Computed values

According to vdW-DF-C09, rhombohedral S2W (-3.6% biaxial strain parallel to (0001), zero out-of-plane strain) has a mean electron mass of 0.41 electron masses.
At the PBEsol level, AlGa2InO6 (space group Cm) (remark: doubtful) shows a hole mass (harmonic mean over directions) of 5.210 m_e.
According to PET-MAD-S 1.6 (machine-learned potential), C2MoSi (space group P3m1) (external pressure of 8 GPa) has a volume of 11.1 Å³ per atom.
According to PBEsol, Al4Co (space group I4/m) (uniaxial strain ∥ [001]: +1.6%) has a density of states within about 0.2 eV of the Fermi level of 0.475 states/eV per atom, an energy relative to the unstrained cell of 1.654 meV/atom and a uniaxial stress, positive in tension of 2.371 GPa.
At the PBEsol level, beta-MgPd3 shows a density of 9.574 g/cm³, a mean distance to the nearest neighbour of 2.762 Å, a lattice constant a of 3.906 Å and a mean distance from the Mg site to its 12 nearest neighbours of 2.762 Å.
According to r²SCAN, Ag3AuIn (space group R3m) has a volume of 18.6 Å³ per atom.
At the WC level, N8PbSi5 (space group R-3m) (remark: doubtful) shows a hole mass (harmonic mean over directions) of 0.984 m_e.
According to PBEsol, NbO4Sc (space group P-4m2) (remark: doubtful) has a mean electron mass of 0.60 electron masses.
At the SevenNet-0 (machine-learned potential) level, GaMnPt (space group P6_3/mmc) (-2.4% biaxial strain parallel to (0001), zero out-of-plane strain) shows an energy relative to the unstrained cell of 22.02 meV/atom and a mean in-plane stress, positive in tension of -10.53 GPa.
According to PBE, Mg2LaTaO6 (space group C2/m) has a mean electron mass of 0.59 electron masses.
At the revTPSS level, huntite-type B4LaO12Sc3 (remark: doubtful) shows a mean electron mass of 4.33 electron masses.
According to HSE06@PBE, SiO2 (space group P6222) has a calculated smallest direct gap of 7.540 eV. As measured, SiO2 (P42/mnm) has an optical gap of 8.75 eV (single crystal, 290 K, optical absorption threshold).
At the PBE level, CdCoF4 (space group Cmmm) shows a calculated band gap of 0.75 eV.
At the r²SCAN level, LaO8Si2Ta (space group I-4m2) shows a calculated band gap of 3.43 eV.
According to PBEsol, NiCuAl2 (space group Imm2) has a density of states within about 0.2 eV of the Fermi level of 0.394 states/eV per atom, a mean Fermi velocity of 6.528 10⁵ m/s, a Drude plasma energy (mean over directions) of 6.382 eV and a resistivity times mean free path, ρλ (mean over directions) of 9.437 10⁻¹⁶ Ω m².
At the SCAN level, VNbO4 (space group P-4m2) shows a volume of 10.0 Å³ per atom.